LDA run on epsilon-Fe2N-type V2C finished: formation energy = -0.53 eV/atom [measured: V2C (phase not stated): formation enthalpy -0.5096 eV/atom (298 K)]
PBEsol+D3(BJ) run on monoclinic In3GaSe3S (space group Cm) finished: theoretical band-gap energy = 0.50 eV
rSCAN run on CuO (space group P42/mmc), -2.4% uniaxial strain along [100] finished: theoretical band-gap energy = 0.00 eV
r2SCAN run on V4InZnC2 (space group P-6m2) finished: density ρ = 6.760 g/cc, average nearest-neighbor distance = 2.213 angstrom, a-axis lattice constant = 2.956 angstrom, lattice constant c = 13.24 angstrom, average nearest-neighbor distance at the 12-coordinate Zn site = 2.845 angstrom
PET-OMat-S (machine-learned potential) run on tetragonal GeSi11 (space group P-4m2) finished: formation energy = 0.01 eV/atom
LDA run on trigonal SrNiSeO6 (space group P312), external pressure of 2 GPa finished: lowest zone-center optical phonon frequency (negative if imaginary) = 137.6 cm-1
PET-OMat-S+D3(BJ) (machine-learned potential) run on monoclinic HfSe2I2 (space group C2/m) finished: lowest zone-center optical phonon frequency (negative if imaginary) = 47.41 cm-1
r²SCAN+rVV10 run on tetragonal Fe2CoGe (space group P4/mmm), (100)-plane biaxial strain: +1% finished: net magnetic moment μ = 1.80 μ_B/atom [measured: unstrained Fe2CoGe (F-43m): saturation moment per atom 1.35 μB (polycrystal, 5 K, SQUID magnetometry at 5 T)]
PET-OMAD-S (machine-learned potential) run on In5P2As2Sb (space group Imm2) finished: volume per atom = 28.2 Å^3/atom
PBEsol run on tetragonal BeAuVO4 (space group I-4) finished: formation energy = -1.82 eV/atom
r2SCAN run on trigonal MgCd2S3 (space group P-3m1), (0001)-plane biaxial strain: -1.5% finished: lowest zone-center optical phonon frequency (negative if imaginary) = 79.58 cm-1, lattice thermal conductivity (κxx + κyy + κzz)/3 at 300 K = 2.658 W/m·K, basal-plane (⊥ c) lattice thermal conductivity at T = 300 K = 2.753 W/m·K, c-axis lattice thermal conductivity at 300 K = 2.468 W/m·K, mean κ_lat of the monoisotopic crystal at T = 300 K = 2.673 W/m·K
r²SCAN+SOC run on monoclinic Pb2Ge3C (space group Cm) finished: volume per atom = 23.9 Å^3/atom
PBEsol run on tetragonal WO3 (space group P4/ncc), +3% [110] uniaxial strain, lateral dimensions fixed finished: strain energy Es = 12.68 meV/atom, uniaxial stress (tension positive) = 9.827 GPa
HSEsol run on HfZrCu4 (space group F-43m) finished: theoretical band-gap energy = 0.00 eV
vdW-DF-cx run on trigonal RbK3Na2As2 (space group P3m1), uniaxial strain ε = -2% along [11-20] finished: volume per atom = 32.6 Å^3/atom
r2SCAN run on trigonal In2Ga2PSb3 (space group P3m1), uniaxial strain ε = -1.6% along [0001] finished: volume per atom = 29.5 Å^3/atom
SevenNet-0+D3(BJ) (machine-learned potential) run on orthorhombic LuGa2N3 (space group Imm2) finished: volume per atom = 13.1 Å^3/atom
MACE-MPA-0 (machine-learned potential) run on AuCuGa2O4 (space group P-6m2) finished: elastic constant C44 = 25.50 GPa, Hill-averaged Poisson ratio = 0.339, vL (polycrystal) = 4.854 km s⁻¹, transverse acoustic velocity vT in polycrystalline form = 2.394 km s⁻¹, Debye temperature from elastic constants = 348.8 K
EAM (force field) run on hexagonal Au3Ag3Al2 (space group P-62m) finished: elastic constant C44 = 24.82 GPa, Hill-averaged Poisson ratio = 0.432, vL (polycrystal) = 3.181 km s⁻¹, transverse acoustic velocity vT in polycrystalline form = 1.103 km s⁻¹, Debye temperature from elastic constants = 143.9 K
HSE06 run on rhombohedral Li4SrAs2 (space group R-3m), constrained to the Li4SrP2 lattice finished: theoretical lowest direct band-gap energy E_dir = 2.213 eV
HSE06 run on tetragonal Pd6Au2Mg3Cd (space group I4mm) finished: theoretical band-gap energy = 0.00 eV
PBEsol run on orthorhombic MoCo2 (space group Immm) finished: density of states N(E) averaged over approximately EF ± 0.2 eV = 1.289 states/eV per atom, mean carrier speed at the Fermi energy = 2.787 10⁵ m/s, spin polarisation of the electronic states near the Fermi level = -31.90 %, maximum local spin moment = 0.540 μB
HLE16 run on NaSnBr3 (space group Cmc21), +1.5% biaxial strain in the (010) plane, other dimensions held finished: theoretical lowest direct band-gap energy E_dir = 3.409 eV
r2SCAN run on tetragonal Ta2RhCu (space group P4/mmm) finished: density of states N(E) averaged over approximately EF ± 0.2 eV = 0.959 states/eV per atom, mean carrier speed at the Fermi energy = 3.957 10⁵ m/s, Drude plasma energy ħω_p averaged over directions = 6.191 eV, ab-plane unscreened plasma frequency = 6.441 eV, unscreened plasma frequency along c = 5.659 eV, product of resistivity and electron mean free path, averaged over directions = 6.745 10⁻¹⁶ Ω m²
PBEsol run on hexagonal Ti2ZrC (space group P6_3/mmc) (remark: without LO-TO splitting) finished: highest phonon wavenumber at q = 0 (without LO–TO splitting) = 640 cm-1
HSEsol run on rhombohedral Zr2VMn (space group R-3m) (remark: doubtful: the run may have ended in a false, metastable or unconverged electronic or spin state) finished: density of states N(E) averaged over approximately EF ± 0.4 eV = 0.461 states/eV per atom, maximum local spin moment = 2.557 μB
r2SCAN run on rhombohedral ordered In0.75Ga0.25P (space group R3m) finished: formation energy = -0.38 eV/atom
PBEsol run on hexagonal NiAu2Sn2 (space group P-6m2) finished: lowest zone-center optical phonon frequency (negative if imaginary) = 32.36 cm-1
HSE06 run on tetragonal ZrWCoSi2 (space group I-4m2) (remark: doubtful) finished: Voigt–Reuss–Hill shear modulus = 87.74 GPa, Young's modulus E in the Hill approximation = 226.9 GPa, elastic constant C11 = 257.2 GPa, elastic constant C12 = 175.9 GPa, elastic constant C13 = 115.5 GPa, elastic constant C33 = 317.2 GPa
PET-OMAD-S (machine-learned potential) run on monoclinic Cs5K3S2Se2 (space group Cm) finished: volume per atom = 41.5 Å^3/atom
PBEsol run on rhombohedral GaAl5N5Sb (space group R3) finished: volume per atom = 12.8 Å^3/atom
PBEsol run on LaLuAg2Cu2Zn6 (space group Imm2) finished: lowest zone-center optical phonon frequency (negative if imaginary) = 54.60 cm-1